Calculated properties

CoCu5Sn6 in R-3, +3% equibiaxial strain in (0001), other strain components zero by AM05 → D(E) averaged from about 0.4 eV below to about 0.4 eV above E_F 0.517 states/eV per atom
Cd2Zn2Se3Te in Pmm2, [001]–[010] shear strain: +2.4% by Stillinger-Weber (force field) (remark: without LO-TO splitting) → highest optical phonon frequency at Γ 308 cm^-1
KO3Cl in R3m, in the KO3Br lattice by GGA-PBE → ε_s 7.6; vs measured: unstrained KO3Cl (P21/m): static permittivity 5.1 (295 K, dielectric measurement at 2 MHz)
WO2 (tungsten(IV) oxide), nanosheet by GGA-PBEsol → ionisation energy 6.39 eV
InAlO3 in R32, ε_biax = -1.5% in the (0001) plane by GGA-PBEsol → strain-induced change in total energy 6.649 meV atom⁻¹, mean in-plane stress (negative in compression) -6.590 GPa
AuAg8In2Sb in Amm2, +1.6% biaxial strain in the (001) plane by MACE-MPA-0 (machine-learned potential) → strain-induced change in total energy 2.522 meV atom⁻¹, mean in-plane stress (negative in compression) 1.297 GPa
WS3 in Pm-3m, +1.5% biaxial strain in the (001) plane by SevenNet-0 (machine-learned potential) → average volume per atom 25.8 Å³/atom
CdHgSSe in P3m1 by Stillinger-Weber (force field) → elastic stiffness coefficient c44 25.11 GPa, VRH Poisson's ratio 0.297, longitudinal acoustic velocity (polycrystalline average) 3.800 km/s, transverse sound velocity v_t of the polycrystalline aggregate 2.042 km/s, θ_D from elastic constants 228.1 K
Ga3AlP3As in Cm, +3% equibiaxial strain in (001), other strain components zero by r²SCAN → computed E_g 1.34 eV
Ge5SnN8 in Pm, +0.5% biaxial strain in the (100) plane by HSE → computed E_g 2.67 eV
RuCo2Si6 in Immm by GGA-PBE → D(E) averaged from about 0.2 eV below to about 0.2 eV above E_F 0.438 states/eV per atom
Ba3BVO7 in P63mc by PBE+U → enthalpy of formation -3.05 eV per atom
WAsBr, nanosheet, biaxial in-plane strain ε = +0.5% by rev-vdW-DF2 (remark: without LO-TO splitting) → highest optical phonon frequency at Γ 271 cm^-1
LiZnPSe4 in I-4, in the LiZnPS4 lattice by mBJ → computed lowest direct bandgap 2.292 eV
Sr3Cr2Ge4O14 in P1 by PBE+U → lattice parameter along the a axis 4.922 angstrom, lattice constant b 8.532 angstrom, cell parameter along the c axis 8.630 angstrom
HgZnGaBi2 in P2/m by r²SCAN → D(E) averaged from about 0.2 eV below to about 0.2 eV above E_F 0.419 states/eV per atom
NaLiMn4S8 in F-43m, +1% equibiaxial strain in (110), other strain components zero by GGA-PBEsol (remark: doubtful) → D(E) averaged from about 0.4 eV below to about 0.4 eV above E_F 0.506 states/eV per atom, DOS spin polarization near E_F -81.56 %
Ti5VC6 in C2/m by GGA-PBEsol → D(E) averaged from about 0.4 eV below to about 0.4 eV above E_F 0.249 states/eV per atom
Sc2InAl2N5 in R-3m by GGA-PBE (remark: doubtful: it includes the strain energy of another functional's geometry) → enthalpy of formation -1.11 eV per atom
orthorhombic LaScO3 in Pnma, +1.5% uniaxial strain along [100] by MACE-MPA-0 (machine-learned potential) → lowest optical phonon frequency at Γ (imaginary shown as negative) 88.09 cm^-1
ordered W0.5Mo0.5N in Imm2, ε_biax = +2.4% in the (001) plane by GGA-PBE → D(E) averaged from about 0.2 eV below to about 0.2 eV above E_F 0.570 states/eV per atom, mean Fermi velocity ⟨v_F⟩ 5.479 10⁵ m/s, strain-induced change in total energy 25.99 meV atom⁻¹, mean in-plane stress (negative in compression) 16.72 GPa
Ge3N4 (trigermanium tetranitride) in I-43d, uniaxial strain ∥ [110]: +2.4% by GGA-PBEsol → strain-induced change in total energy 5.406 meV atom⁻¹, σ_uniaxial (tensile > 0) 6.569 GPa
SrNb3O6 in R3m by MACE-MPA-0 (machine-learned potential) → enthalpy of formation -2.26 eV per atom
HfMoN2 in P-3m1 by SCAN → D(E) averaged from about 0.2 eV below to about 0.2 eV above E_F 0.297 states/eV per atom
TiTa6 in R-3 by EAM (force field) (remark: without LO-TO splitting) → highest optical phonon frequency at Γ 225 cm^-1
SrVO3 in Pm-3m, on the lattice of SrMoO3 by r²SCAN → D(E) averaged from about 0.2 eV below to about 0.2 eV above E_F 0.340 states/eV per atom, DOS spin polarization near E_F 99.99 %, largest local spin magnetic moment μ_spin 1.074 μB
TlCuO in Cmme by LDA → computed E_g 0.00 eV
NaCl-type potassium iodide, 6 GPa by HSE06@PBE → computed E_g 5.29 eV; vs measured: KI (NaCl structure, Fm-3m) at ambient pressure: band gap 6.07 eV
Nb2TiMoO8 in Pmmm by PET-OMat-S (machine-learned potential) (remark: doubtful: it relaxed to a cell whose proportions differ from the given one's by over 8%; without LO-TO splitting) → highest optical phonon frequency at Γ 633 cm^-1
K2SiF6 (KSF) in Fm-3m, ε_biax = +0.5% in the (111) plane by HSE06@PBE → computed E_g 10.41 eV; vs measured: unstrained K2SiF6 (Fm-3m): optical gap 9.6 eV (powder, 7.3 K, exciton peak in synchrotron VUV luminescence excitation spectrum)
PbGeSSe in Pmn21, +4.5% shear strain between [001] and [100] by LDA → computed E_g 0.41 eV
RuNiGe2 in P21, -0.8% biaxial strain in the (010) plane by PET-OMat-S (machine-learned potential) → average volume per atom 13.7 Å³/atom